Relaxed structures from a DFT study of Co on Zr's site in Pb2ZrTiO6 (R3m)

They can include metastable forms and reference structures, such as a clean host or a free molecule. Learned potentials proposed many of the starting structures, and made any amorphous part.

A periodic cell (1 Co, 36 O, 12 Pb, 6 Ti and 5 Zr atoms, charge -3, net moment 4 μB), relaxed in DD-RSH-CAM with forces of up to 0.11 eV/Å left:
60
Lattice="5.7339 -6.621 -4.7477 -2.867 8.2762 -4.7477 5.7339 6.621 4.7477" pbc="T T T"
O 4.254 2.414 -7.633
Pb 3.24 4.794 -7.228
Ti 2.799 1.642 -6.234
O 4.32 0.852 -5.358
O 5.707 -1.72 -5.281
O 2.926 3.321 -5.331
O 7.154 5.742 -5.339
O 1.429 5.83 -5.287
O 4.327 5.772 -5.346
Pb 5.664 3.317 -4.697
Zr 5.749 -0.055 -3.907
Zr 2.769 4.967 -3.903
Zr 8.592 5.054 -3.902
O 7.248 -0.926 -2.873
O 4.188 -0.8 -2.902
O 5.721 1.701 -2.94
O 7.131 4.048 -2.91
O 1.314 4.085 -2.874
O 4.383 4.199 -2.934
O 2.965 6.71 -2.889
O 1.572 9.015 -2.851
O 4.248 9.059 -2.875
O 7.319 9.079 -2.863
O 8.638 6.716 -2.841
Pb -0.106 7.051 -2.514
Pb 8.59 1.874 -2.382
Pb 5.507 6.534 -2.405
Pb 2.937 1.506 -2.302
Ti 2.868 -1.736 -1.474
Ti 8.584 -1.585 -1.47
Ti 0.028 3.349 -1.501
Ti 5.704 3.295 -1.545
Ti 2.83 8.281 -1.485
O 2.855 -0.057 -0.592
O 10.065 2.435 -0.586
O 1.354 2.462 -0.577
O 4.307 2.454 -0.552
O 1.444 7.45 -0.592
O 4.312 7.503 -0.577
O 2.874 9.916 -0.592
O 8.611 -0.057 -0.519
O 7.305 2.47 -0.526
O 5.736 5.088 -0.55
O 7.213 7.503 -0.515
O 4.362 12.392 -0.51
Pb 5.675 0.094 0.04
Pb 0.153 0.217 0
Pb 5.613 9.86 0.029
Pb 2.897 4.771 0.053
Pb 8.552 4.953 0.059
Co 2.902 1.636 0.795
Zr 8.616 1.671 0.906
Zr 5.716 6.586 0.903
O 5.708 8.372 1.842
O 4.297 10.623 1.847
O 2.887 3.386 1.871
O 8.646 3.433 1.877
O 4.217 5.688 1.886
O 7.248 5.752 1.883
Pb 5.359 3.155 2.258

A periodic cell (1 Co, 36 O, 12 Pb, 6 Ti and 5 Zr atoms, charge -1, net moment 2 μB), relaxed in DD-RSH-CAM:
60
Lattice="5.7339 -6.621 -4.7477 -2.867 8.2762 -4.7477 5.7339 6.621 4.7477" pbc="T T T"
O 4.227 2.424 -7.666
Pb 3.213 4.78 -7.232
Ti 2.809 1.63 -6.211
O 4.347 5.748 -5.354
O 7.111 5.731 -5.351
O 4.287 0.843 -5.335
O 2.87 3.31 -5.316
O 1.422 5.885 -5.258
O 5.718 -1.709 -5.245
Pb 2.959 -1.608 -4.691
Pb 5.728 3.369 -4.732
Zr 5.815 -0.005 -3.864
Zr 2.821 4.969 -3.881
Zr 8.614 5.044 -3.927
O 1.444 9.07 -2.966
O 7.276 -0.97 -2.87
O 4.22 -0.747 -2.878
O 5.748 1.768 -2.882
O 1.324 4.07 -2.869
O 7.106 4.107 -2.899
O 4.408 4.179 -2.893
O 2.896 6.735 -2.888
O 8.553 6.729 -2.867
O 4.189 9.102 -2.851
O 7.249 9.099 -2.85
Pb -0.031 7.031 -2.484
Pb 2.47 11.315 -2.533
Pb 2.904 1.511 -2.385
Pb 8.703 1.931 -2.424
Pb 5.706 6.471 -2.411
Ti 2.866 -1.74 -1.477
Ti 5.758 3.268 -1.497
Ti 0.038 3.364 -1.463
Ti 2.925 8.231 -1.472
Ti 8.593 -1.509 -1.426
O 1.383 2.461 -0.564
O 4.356 2.505 -0.599
O 7.187 2.526 -0.567
O 10.022 2.494 -0.568
O 5.721 4.978 -0.587
O 1.423 7.468 -0.603
O 4.282 7.455 -0.552
O 2.831 9.906 -0.597
O 8.605 -0.016 -0.486
O 2.88 0.083 -0.53
O 7.176 7.461 -0.534
O 4.374 12.466 -0.479
Pb 5.583 0.02 0.009
Pb 0.099 0.145 0.03
Pb 2.892 4.749 -0.001
Pb 5.719 9.876 0.059
Co 2.848 1.58 0.72
Zr 8.589 1.685 0.948
Zr 5.719 6.542 0.931
O 2.868 3.139 1.688
O 8.634 3.464 1.913
O 4.196 5.617 1.881
O 7.281 5.817 1.91
O 5.671 8.325 1.854
O 4.294 10.62 1.861

A periodic cell (1 Co, 36 O, 12 Pb, 6 Ti and 5 Zr atoms, charge -1, net moment 4 μB), relaxed in DD-RSH-CAM with forces of up to 0.18 eV/Å left:
60
Lattice="5.7339 -6.621 -4.7477 -2.867 8.2762 -4.7477 5.7339 6.621 4.7477" pbc="T T T"
O 4.25 2.416 -7.666
Pb 3.189 4.806 -7.226
Ti 2.818 1.633 -6.223
O 4.343 5.743 -5.357
O 7.116 5.721 -5.354
O 4.283 0.837 -5.34
O 2.879 3.308 -5.327
O 1.425 5.888 -5.257
O 5.714 -1.708 -5.248
Pb 2.953 -1.606 -4.694
Pb 5.729 3.365 -4.719
Pb 2.728 8.289 -4.728
Zr 5.808 0.002 -3.862
Zr 2.825 4.965 -3.881
Zr 8.614 5.044 -3.926
O 7.268 -0.955 -2.862
O 4.214 -0.754 -2.884
O 5.738 1.772 -2.878
O 1.319 4.07 -2.877
O 7.107 4.102 -2.895
O 4.407 4.169 -2.896
O 2.908 6.727 -2.882
O 8.55 6.731 -2.869
O 1.461 9.035 -2.933
O 4.196 9.095 -2.851
O 7.259 9.101 -2.864
Pb -0.017 7.003 -2.48
Pb 2.485 11.317 -2.528
Pb 2.901 1.505 -2.382
Pb 8.703 1.936 -2.43
Pb 5.707 6.479 -2.407
Ti 2.863 -1.74 -1.475
Ti 5.747 3.265 -1.49
Ti 0.036 3.365 -1.467
Ti 2.921 8.23 -1.47
Ti 8.596 -1.526 -1.44
O 1.368 2.462 -0.577
O 4.348 2.497 -0.582
O 7.176 2.521 -0.566
O 10.019 2.49 -0.576
O 5.721 4.974 -0.588
O 1.427 7.462 -0.596
O 4.286 7.458 -0.556
O 2.832 9.907 -0.594
O 8.61 -0.032 -0.492
O 2.882 0.087 -0.531
O 7.182 7.463 -0.543
O 4.37 12.469 -0.481
Pb 0.089 0.139 0.022
Pb 2.888 4.776 0.006
Pb 5.716 9.874 0.052
Co 2.846 1.591 0.754
Zr 8.587 1.685 0.937
Zr 5.722 6.548 0.924
O 2.863 3.199 1.695
O 5.668 8.332 1.845
O 8.632 3.464 1.912
O 4.205 5.633 1.883
O 7.283 5.82 1.907
O 4.294 10.622 1.858

A periodic cell (1 Co, 36 O, 12 Pb, 6 Ti and 5 Zr atoms, charge -1, net moment 4 μB), relaxed in DD-RSH-CAM with forces of up to 0.13 eV/Å left:
60
Lattice="5.7339 -6.621 -4.7477 -2.867 8.2762 -4.7477 5.7339 6.621 4.7477" pbc="T T T"
O 4.278 2.386 -7.661
Pb 3.085 4.875 -7.18
Ti 2.822 1.637 -6.22
O 4.347 5.731 -5.355
O 7.124 5.717 -5.361
O 4.284 0.833 -5.329
O 2.877 3.31 -5.329
O 1.445 5.855 -5.3
O 5.696 -1.715 -5.247
Pb 2.97 -1.606 -4.713
Pb 5.714 3.402 -4.739
Zr 5.799 0.007 -3.863
Zr 2.816 4.961 -3.864
Zr 8.601 5.052 -3.911
O 7.261 -0.968 -2.871
O 4.22 -0.775 -2.878
O 5.731 1.757 -2.871
O 1.316 4.069 -2.868
O 4.396 4.149 -2.893
O 7.11 4.082 -2.906
O 2.906 6.723 -2.894
O 8.574 6.73 -2.861
O 1.479 9.029 -2.915
O 4.209 9.094 -2.865
O 7.274 9.107 -2.868
Pb -0.045 6.996 -2.486
Pb 2.556 11.368 -2.493
Pb 8.694 1.925 -2.441
Pb 5.665 6.539 -2.394
Pb 2.914 1.529 -2.339
Ti 2.863 -1.734 -1.493
Ti 5.751 3.276 -1.49
Ti 0.034 3.362 -1.469
Ti 2.884 8.246 -1.483
Ti 8.593 -1.538 -1.445
O 1.362 2.442 -0.569
O 4.356 2.483 -0.576
O 7.183 2.52 -0.572
O 10.015 2.481 -0.585
O 5.716 4.971 -0.59
O 1.429 7.454 -0.587
O 4.289 7.45 -0.58
O 7.17 7.462 -0.554
O 2.851 9.905 -0.598
O 8.608 -0.044 -0.497
O 2.899 0.066 -0.521
O 4.368 12.449 -0.503
Pb 5.59 0.025 0.009
Pb 0.114 0.175 0.016
Pb 2.891 4.79 0.024
Pb 5.691 9.873 0.043
Co 2.859 1.607 0.81
Zr 8.597 1.675 0.916
Zr 5.73 6.556 0.918
O 2.889 3.202 1.713
O 5.663 8.33 1.84
O 8.639 3.453 1.896
O 4.205 5.631 1.867
O 7.274 5.804 1.911
O 4.288 10.623 1.855

A periodic cell (1 Co, 36 O, 12 Pb, 6 Ti and 5 Zr atoms, charge +1, net moment 4 μB), relaxed in DD-RSH-CAM with forces of up to 0.13 eV/Å left:
60
Lattice="5.7339 -6.621 -4.7477 -2.867 8.2762 -4.7477 5.7339 6.621 4.7477" pbc="T T T"
O 4.368 2.438 -7.683
Ti 2.773 1.583 -6.181
O 5.733 -1.638 -5.347
O 4.273 0.839 -5.329
O 2.91 3.328 -5.349
O 4.299 5.846 -5.339
O 7.139 5.78 -5.341
O 1.482 5.869 -5.335
Pb 5.713 3.291 -4.783
Pb 2.844 8.08 -4.824
Pb 2.931 -1.643 -4.696
Zr 5.813 0.011 -3.876
Zr 2.828 4.901 -3.868
Zr 8.562 5.033 -3.875
O 7.281 -0.925 -2.871
O 4.254 -0.788 -2.886
O 5.735 1.779 -2.891
O 1.284 4.116 -2.883
O 7.09 4.119 -2.867
O 4.411 4.174 -2.878
O 2.912 6.709 -2.899
O 8.633 6.79 -2.869
O 1.489 9.097 -2.943
O 4.149 9.086 -2.856
O 7.3 9.125 -2.88
Pb 5.694 -3.293 -2.379
Pb 2.981 1.495 -2.415
Pb 8.677 1.908 -2.406
Pb 5.571 6.393 -2.438
Pb -0.045 6.527 -2.354
Ti 2.807 -1.658 -1.452
Ti 8.576 -1.534 -1.46
Ti 0.061 3.263 -1.47
Ti 5.76 3.261 -1.472
Ti 2.946 8.258 -1.448
O 1.399 7.512 -0.658
O 2.914 0.055 -0.551
O 1.419 2.482 -0.58
O 4.341 2.468 -0.605
O 7.199 2.523 -0.563
O 10.052 2.48 -0.562
O 5.701 4.958 -0.557
O 2.849 9.92 -0.569
O 8.61 -0.016 -0.51
O 4.287 7.459 -0.53
O 7.183 7.46 -0.499
O 4.352 12.447 -0.511
Pb 11.404 0.114 -0.014
Pb 2.892 4.765 0.015
Pb 5.64 9.914 0.038
Co 2.929 1.687 0.684
Zr 5.723 6.581 0.914
Zr 8.551 1.674 0.954
O 2.951 3.202 1.702
O 8.658 3.443 1.906
O 4.241 5.642 1.903
O 7.274 5.783 1.92
O 5.671 8.366 1.88
O 4.304 10.692 1.86
Pb 5.478 3.292 2.313

A periodic cell (1 Co, 36 O, 12 Pb, 6 Ti and 5 Zr atoms, charge +3, net moment 2 μB), relaxed in DD-RSH-CAM with forces of up to 0.13 eV/Å left:
60
Lattice="5.7339 -6.621 -4.7477 -2.867 8.2762 -4.7477 5.7339 6.621 4.7477" pbc="T T T"
O 4.489 2.51 -7.88
O 1.641 2.516 -7.626
Pb 2.803 4.868 -7.154
Ti 2.753 1.565 -6.177
O 1.428 5.69 -5.379
O 5.737 -1.631 -5.35
O 4.278 0.818 -5.349
O 2.978 3.273 -5.342
O 7.134 5.766 -5.335
O 4.297 5.924 -5.224
Pb 2.981 -1.674 -4.784
Pb 5.658 3.251 -4.805
Pb 2.863 8.22 -4.781
Zr 2.829 5.016 -3.901
Zr 8.58 4.958 -3.855
Zr 5.775 0 -3.817
O 1.333 9.429 -3.049
O 4.237 -0.918 -2.862
O 1.381 4.016 -2.88
O 4.324 4.126 -2.876
O 2.703 6.786 -2.884
O 8.582 6.755 -2.882
O 4.142 9.038 -2.856
O 7.279 -0.891 -2.838
O 5.658 1.776 -2.85
O 7.045 4.145 -2.8
Pb 2.928 1.948 -2.518
Pb 5.733 6.332 -2.452
Pb 8.788 1.715 -2.419
Pb -0.007 6.569 -2.32
Ti 2.86 -1.821 -1.616
Ti 5.799 3.25 -1.468
Ti 8.568 -1.584 -1.448
Ti 0.039 3.288 -1.443
Ti 2.971 8.223 -1.396
O 4.171 2.546 -0.57
O 5.669 4.947 -0.564
O 1.39 7.524 -0.601
O 4.319 12.413 -0.577
O 2.992 -0.087 -0.539
O 8.684 0.028 -0.532
O 1.446 2.467 -0.54
O 7.116 2.47 -0.512
O 10.05 2.534 -0.537
O 4.235 7.379 -0.49
O 7.17 7.438 -0.503
O 2.894 9.906 -0.539
Pb 11.398 -0.023 -0.059
Pb 3.022 4.992 -0.054
Pb 5.692 9.934 0.051
Co 2.855 1.778 0.57
Zr 8.575 1.577 0.924
Zr 5.79 6.57 0.95
O 2.724 3.436 1.887
O 8.626 3.356 1.883
O 7.256 5.64 1.899
O 4.251 5.691 1.906
O 5.648 8.344 1.925
O 4.367 10.719 1.89
Pb 5.731 3.34 2.394

A periodic cell (1 Co, 36 O, 12 Pb, 6 Ti and 5 Zr atoms, charge +3, net moment 8 μB), relaxed in DD-RSH-CAM:
60
Lattice="5.7339 -6.621 -4.7477 -2.867 8.2762 -4.7477 5.7339 6.621 4.7477" pbc="T T T"
O 4.472 2.41 -7.694
Pb 2.778 4.894 -7.167
Ti 2.781 1.575 -6.186
O 2.962 3.278 -5.361
O 1.418 5.719 -5.355
O 7.136 5.78 -5.356
O 5.732 -1.638 -5.348
O 4.259 0.784 -5.316
O 4.291 5.923 -5.245
Pb 2.987 -1.646 -4.79
Pb 5.715 3.254 -4.807
Zr 2.838 5.03 -3.899
Zr 8.591 4.954 -3.871
Zr 5.778 -0.014 -3.82
O 1.332 9.395 -2.996
O 7.298 -0.902 -2.853
O 5.685 1.773 -2.874
O 1.386 4.001 -2.878
O 4.307 4.093 -2.88
O 2.721 6.782 -2.881
O 8.567 6.755 -2.887
O 4.134 9.052 -2.861
O 7.337 9.125 -2.882
O 4.253 -0.914 -2.847
O 7.045 4.164 -2.829
Pb 3.011 1.989 -2.549
Pb 8.779 1.726 -2.431
Pb 5.774 6.354 -2.439
Pb -0.006 6.602 -2.325
Ti 2.847 -1.82 -1.614
Ti 8.554 -1.581 -1.454
Ti 5.796 3.248 -1.457
Ti 0.019 3.299 -1.456
Ti 2.961 8.235 -1.417
O 4.273 2.508 -0.589
O 5.686 4.957 -0.57
O 1.375 7.528 -0.62
O 4.319 12.407 -0.581
O 2.929 -0.023 -0.484
O 8.691 0.018 -0.539
O 1.436 2.486 -0.512
O 7.148 2.471 -0.526
O 10.044 2.528 -0.545
O 4.222 7.387 -0.492
O 7.165 7.444 -0.519
O 2.875 9.91 -0.539
Pb 3.035 5.015 -0.052
Pb 5.714 -0.032 -0.029
Pb 11.342 -0.024 -0.044
Pb 5.709 9.931 0.053
Co 2.778 1.731 0.553
Zr 8.563 1.594 0.918
Zr 5.8 6.581 0.946
O 2.739 3.333 1.87
O 8.642 3.367 1.897
O 4.253 5.673 1.883
O 7.271 5.66 1.9
O 5.644 8.342 1.927
O 4.364 10.715 1.888
Pb 5.701 3.335 2.37

A periodic cell (1 Co, 36 O, 12 Pb, 6 Ti and 5 Zr atoms, net moment 3 μB), relaxed in DD-RSH-CAM with forces of up to 0.10 eV/Å left:
60
Lattice="5.7339 -6.621 -4.7477 -2.867 8.2762 -4.7477 5.7339 6.621 4.7477" pbc="T T T"
O 4.142 2.42 -7.682
Ti 2.884 1.669 -6.211
O 5.735 -1.661 -5.348
O 4.288 0.84 -5.347
O 2.819 3.314 -5.324
O 4.309 5.792 -5.331
O 7.132 5.776 -5.346
O 1.47 5.857 -5.337
Pb 5.79 3.334 -4.774
Pb 2.961 -1.612 -4.695
Pb 0.096 3.281 -4.714
Pb 8.468 8.293 -4.722
Zr 5.836 0.021 -3.87
Zr 2.908 5.001 -3.852
Zr 8.638 4.966 -3.935
O 7.29 -0.97 -2.873
O 4.295 -0.832 -2.889
O 5.806 1.759 -2.889
O 1.332 4.146 -2.887
O 4.402 4.135 -2.873
O 7.099 4.116 -2.918
O 8.49 6.694 -2.886
O 2.74 6.794 -2.905
O 7.181 9.05 -2.886
O 1.315 9.051 -2.919
O 4.123 9.075 -2.855
Pb 5.63 -3.26 -2.406
Pb 8.676 1.857 -2.407
Pb 0.072 6.562 -2.362
Pb 5.95 6.559 -2.424
Pb 2.948 1.61 -2.307
Ti 2.809 -1.658 -1.465
Ti 8.539 -1.57 -1.462
Ti 0.032 3.276 -1.471
Ti 5.774 3.324 -1.506
Ti 2.972 8.226 -1.448
O 4.417 2.506 -0.624
O 7.241 2.53 -0.599
O 10.088 2.469 -0.565
O 5.794 4.987 -0.577
O 1.429 7.437 -0.607
O 7.184 7.464 -0.564
O 2.756 9.895 -0.595
O 2.935 0.038 -0.546
O 8.609 -0.021 -0.546
O 1.467 2.519 -0.546
O 4.306 7.487 -0.512
O 4.363 12.451 -0.504
Pb 5.522 0.023 -0.083
Pb 2.895 4.687 0.008
Co 2.566 1.552 0.886
Zr 8.491 1.672 0.942
Zr 5.756 6.589 0.907
O 3.01 3.209 1.756
O 8.682 3.429 1.902
O 4.287 5.628 1.892
O 7.308 5.775 1.903
O 5.775 8.367 1.883
O 4.329 10.639 1.875
Pb 5.356 3.331 2.232

A periodic cell (1 Co, 36 O, 12 Pb, 6 Ti and 5 Zr atoms, net moment 5 μB), relaxed in DD-RSH-CAM:
60
Lattice="5.7339 -6.621 -4.7477 -2.867 8.2762 -4.7477 5.7339 6.621 4.7477" pbc="T T T"
O 4.294 2.471 -7.649
Ti 2.794 1.636 -6.183
O 4.279 0.866 -5.37
O 7.126 5.754 -5.352
O 5.754 -1.663 -5.338
O 2.811 3.297 -5.308
O 4.328 5.758 -5.333
O 1.46 5.855 -5.338
Pb 5.771 3.346 -4.781
Pb 2.926 -1.633 -4.693
Pb 0.028 3.273 -4.707
Zr 5.797 0.034 -3.86
Zr 2.891 4.961 -3.871
Zr 8.633 5.005 -3.92
O 7.261 -0.959 -2.868
O 4.277 -0.856 -2.907
O 5.779 1.777 -2.884
O 1.318 4.117 -2.894
O 4.41 4.133 -2.868
O 7.096 4.126 -2.896
O 2.785 6.718 -2.861
O 8.491 6.746 -2.903
O 1.474 9.1 -2.946
O 7.32 9.125 -2.902
O 4.217 9.056 -2.813
Pb 2.483 11.33 -2.542
Pb 5.651 -3.201 -2.394
Pb 2.841 1.591 -2.353
Pb 8.674 1.889 -2.422
Pb 5.826 6.463 -2.419
Pb 0.157 6.662 -2.399
Ti 2.799 -1.653 -1.461
Ti 8.57 -1.57 -1.452
Ti 0.036 3.309 -1.465
Ti 5.745 3.277 -1.496
Ti 2.945 8.236 -1.473
O 2.931 0.059 -0.554
O 1.438 2.482 -0.578
O 4.365 2.477 -0.595
O 7.207 2.505 -0.571
O 10.062 2.481 -0.576
O 5.754 4.962 -0.575
O 1.421 7.444 -0.597
O 7.153 7.451 -0.555
O 2.797 9.903 -0.575
O 8.693 -0.042 -0.502
O 4.273 7.454 -0.522
O 4.378 12.473 -0.473
Pb 5.5 0.034 0.006
Pb 11.313 0.008 -0.04
Pb 2.862 4.808 0.022
Co 2.861 1.665 0.773
Zr 8.545 1.671 0.937
Zr 5.709 6.558 0.92
O 2.966 3.238 1.719
O 8.668 3.431 1.896
O 4.216 5.682 1.901
O 7.304 5.8 1.909
O 5.744 8.345 1.871
O 4.314 10.63 1.868

A periodic cell (1 Co, 36 O, 12 Pb, 6 Ti and 5 Zr atoms, charge +4, net moment 3 μB), relaxed in DD-RSH-CAM with forces of up to 0.17 eV/Å left:
60
Lattice="5.7339 -6.621 -4.7477 -2.867 8.2762 -4.7477 5.7339 6.621 4.7477" pbc="T T T"
O 3.076 0.122 -7.669
O 4.322 2.766 -7.74
Pb 2.853 4.976 -7.096
Ti 2.785 1.584 -6.204
O 4.455 1.018 -5.47
O 4.37 5.731 -5.381
O 1.486 5.927 -5.382
O 5.625 -1.65 -5.262
O 2.831 3.286 -5.256
O 7.176 5.859 -5.261
Pb 5.585 3.357 -4.967
Pb 0.128 3.253 -4.701
Zr 5.784 0.137 -3.892
Zr 8.608 4.926 -3.854
Zr 2.849 5.003 -3.85
O 1.166 9.055 -3.116
O 3.921 -0.234 -2.957
O 5.917 1.878 -2.958
O 3.1 -3.138 -2.874
O 7.152 -0.961 -2.864
O 0.649 1.592 -2.917
O 4.447 4.21 -2.93
O 2.987 6.823 -2.865
O 1.335 4.238 -2.809
O 7.301 9.037 -2.83
O 4.136 9.242 -2.822
O 7.142 4.206 -2.715
Pb 5.716 6.338 -2.517
Pb 8.575 1.813 -2.404
Pb 0.021 6.687 -2.438
Pb 2.842 11.475 -2.37
Pb 2.635 1.364 -2.237
Ti 5.744 3.25 -1.592
Ti 2.777 -1.772 -1.488
Ti 8.609 -1.511 -1.412
Ti -0.024 3.398 -1.418
Ti 3.03 8.208 -1.384
O 4.09 2.256 -0.896
O 2.551 0.015 -0.569
O 10.076 2.419 -0.592
O 1.48 2.558 -0.566
O 5.594 4.907 -0.556
O 1.522 7.358 -0.597
O 2.734 9.902 -0.578
O 4.364 12.238 -0.587
O 7.077 2.495 -0.541
O 7.338 7.258 -0.543
O 8.496 -0.005 -0.45
O 4.374 7.561 -0.412
Pb 2.712 4.908 -0.076
Pb 8.572 5.007 -0.054
Pb 5.834 0.061 -0.029
Pb 2.842 14.835 -0.038
Co 2.79 1.646 0.549
Zr 5.684 6.404 0.869
Zr 8.655 1.67 0.96
O 3.048 3.144 1.661
O 7.15 5.498 1.897
O 4.137 5.744 1.937
O 4.391 10.478 1.859

A periodic cell (1 Co, 36 O, 12 Pb, 6 Ti and 5 Zr atoms, charge +4, net moment 7 μB), relaxed in DD-RSH-CAM with forces of up to 0.14 eV/Å left:
60
Lattice="5.7339 -6.621 -4.7477 -2.867 8.2762 -4.7477 5.7339 6.621 4.7477" pbc="T T T"
O 3.057 0.101 -7.659
O 4.187 2.686 -7.639
Pb 2.844 4.979 -7.095
Ti 2.807 1.596 -6.209
O 4.457 1.01 -5.464
O 4.361 5.742 -5.399
O 1.48 5.896 -5.37
O 5.605 -1.66 -5.265
O 2.803 3.28 -5.24
O 7.182 5.876 -5.248
Pb 5.621 3.371 -4.939
Pb 0.176 3.249 -4.713
Zr 5.743 0.143 -3.91
Zr 8.629 4.917 -3.856
Zr 2.864 5 -3.84
O 1.17 9.105 -3.093
O 5.921 1.885 -2.994
O 4.491 4.232 -2.963
O 3.079 -3.154 -2.884
O 7.143 -0.92 -2.886
O 3.938 -0.278 -2.941
O 0.684 1.595 -2.889
O 2.987 6.82 -2.885
O 1.348 4.242 -2.783
O 7.266 9.018 -2.826
O 4.135 9.226 -2.823
O 7.154 4.197 -2.733
Pb 5.774 6.371 -2.532
Pb 0.043 6.686 -2.458
Pb 8.532 1.785 -2.414
Pb 2.868 11.467 -2.396
Pb 2.661 1.318 -2.241
Ti 5.72 3.268 -1.609
Ti 2.782 -1.789 -1.484
Ti 8.628 -1.549 -1.427
Ti -0.043 3.405 -1.429
Ti 3.053 8.218 -1.407
O 4.096 2.298 -0.982
O 2.579 -0.03 -0.568
O 10.064 2.418 -0.595
O 7.055 2.481 -0.559
O 5.632 4.91 -0.563
O 1.553 7.305 -0.616
O 2.73 9.887 -0.587
O 4.381 12.219 -0.574
O 8.473 -0.014 -0.472
O 1.437 2.536 -0.49
O 7.335 7.258 -0.546
O 4.378 7.55 -0.425
Pb 8.544 4.971 -0.074
Pb 2.681 5.073 -0.061
Pb 5.863 0.047 -0.046
Pb 2.854 14.822 -0.037
Co 2.725 1.753 0.58
Zr 8.658 1.657 0.939
Zr 5.713 6.41 0.856
O 3.02 3.236 1.836
O 7.154 5.497 1.899
O 4.139 5.755 1.911
O 4.412 10.475 1.867

A periodic cell (36 O, 12 Pb, 6 Ti and 6 Zr atoms), relaxed in HSE06 with forces of up to 0.14 eV/Å left:
60
Lattice="5.7339 -6.621 -4.7477 -2.867 8.2762 -4.7477 5.7339 6.621 4.7477" pbc="T T T"
Pb 2.882 1.69 -9.458
O 4.257 2.425 -7.61
Ti 2.821 1.68 -6.198
O 5.676 -1.636 -5.3
O 4.29 0.86 -5.304
O 2.882 3.341 -5.299
O 1.449 5.842 -5.313
O 4.325 5.821 -5.297
O 7.167 5.828 -5.305
Pb 2.932 -1.643 -4.744
Pb 5.683 3.349 -4.735
Pb 2.887 8.279 -4.725
Zr 5.769 0.033 -3.855
Zr 2.818 4.969 -3.843
Zr 8.569 4.991 -3.842
O 7.223 -0.897 -2.856
O 4.205 -0.798 -2.876
O 5.68 1.789 -2.854
O 7.046 4.14 -2.854
O 4.371 4.162 -2.868
O 2.924 6.743 -2.865
O 1.521 9.059 -2.868
O 1.31 4.112 -2.843
O 8.622 6.739 -2.85
O 4.21 9.124 -2.848
O 7.275 9.096 -2.845
Pb 5.749 -3.247 -2.387
Pb 2.964 1.569 -2.414
Pb 8.761 1.708 -2.403
Pb 5.621 6.52 -2.416
Pb -0.096 6.716 -2.401
Pb 2.844 11.548 -2.4
Ti 2.846 -1.661 -1.469
Ti 8.61 -1.623 -1.454
Ti 0.049 3.345 -1.453
Ti 5.76 3.293 -1.46
Ti 2.861 8.288 -1.469
O 2.866 0.026 -0.574
O 4.308 2.501 -0.559
O 10.032 2.506 -0.551
O 5.693 4.996 -0.56
O 1.435 7.468 -0.563
O 2.851 9.956 -0.565
O 8.6 0.022 -0.543
O 1.406 2.529 -0.517
O 7.149 2.529 -0.533
O 4.282 7.492 -0.546
O 7.185 7.496 -0.514
O 4.336 12.422 -0.541
Pb 2.902 4.975 0.036
Pb 5.676 9.919 0.026
Zr 2.877 1.672 0.893
Zr 8.616 1.673 0.913
Zr 5.758 6.617 0.901
O 2.917 3.418 1.894
O 8.642 3.446 1.89
O 4.199 5.797 1.889
O 7.247 5.761 1.909
O 5.674 8.383 1.896
O 4.326 10.699 1.88

A periodic cell (36 O, 12 Pb, 6 Ti and 6 Zr atoms), relaxed in DD-RSH-CAM with forces of up to 0.17 eV/Å left:
60
Lattice="5.7339 -6.621 -4.7477 -2.867 8.2762 -4.7477 5.7339 6.621 4.7477" pbc="T T T"
Pb 2.903 1.686 -9.454
O 4.287 2.419 -7.638
Ti 2.816 1.692 -6.212
O 5.678 -1.63 -5.32
O 4.298 0.873 -5.328
O 2.914 3.353 -5.316
O 1.466 5.847 -5.335
O 4.344 5.841 -5.324
O 7.176 5.823 -5.325
Pb 2.989 -1.644 -4.739
Pb 5.638 3.371 -4.734
Pb 2.92 8.29 -4.72
Zr 5.805 0.04 -3.874
Zr 2.788 4.975 -3.856
Zr 8.555 4.991 -3.848
O 7.254 -0.876 -2.876
O 4.239 -0.796 -2.908
O 5.656 1.799 -2.868
O 1.311 4.098 -2.854
O 7.047 4.135 -2.858
O 4.377 4.204 -2.905
O 8.646 6.743 -2.861
O 2.933 6.755 -2.881
O 1.556 9.099 -2.887
O 4.239 9.115 -2.87
O 7.31 9.11 -2.862
Pb 5.769 -3.215 -2.374
Pb 3.03 1.567 -2.417
Pb 8.819 1.677 -2.407
Pb 5.572 6.505 -2.429
Pb -0.144 6.733 -2.4
Pb 2.845 11.512 -2.397
Ti 2.846 -1.657 -1.484
Ti 8.632 -1.616 -1.479
Ti 5.795 3.295 -1.477
Ti 0.068 3.352 -1.465
Ti 2.864 8.283 -1.483
O 2.902 0.027 -0.592
O 8.641 0.029 -0.567
O 4.311 2.519 -0.59
O 10.029 2.527 -0.573
O 5.691 4.998 -0.578
O 1.445 7.498 -0.581
O 4.286 7.492 -0.575
O 2.898 9.957 -0.584
O 1.398 2.526 -0.53
O 7.139 2.527 -0.538
O 7.204 7.516 -0.52
O 4.356 12.448 -0.547
Pb 2.95 4.967 0.026
Pb 5.641 9.913 0.026
Zr 2.893 1.678 0.87
Zr 8.638 1.676 0.906
Zr 5.798 6.614 0.884
O 2.935 3.431 1.868
O 8.654 3.451 1.876
O 4.22 5.801 1.862
O 7.278 5.772 1.898
O 5.64 8.381 1.874
O 4.337 10.722 1.853
